DFT results

Mg3 Mn1 O16 V8 (Cm) by DFT (r2SCAN) -> largest on-site spin moment 4.430 μ_B
Mn3 Ni6 P5 Sr1 (P6_3/mmc) by DFT (PBE) -> largest on-site spin moment 0.000 μ_B
thiospinel FeCr2S4 by DFT (PBEsol) -> largest on-site spin moment 3.015 μ_B; vs measured: ordered moment = 4.2 μB (for Fe, at 4.2 K, by neutron diffraction, on a powder)
SbFeO2F2 (C2/c) by PBE+U -> largest on-site spin moment 4.360 μ_B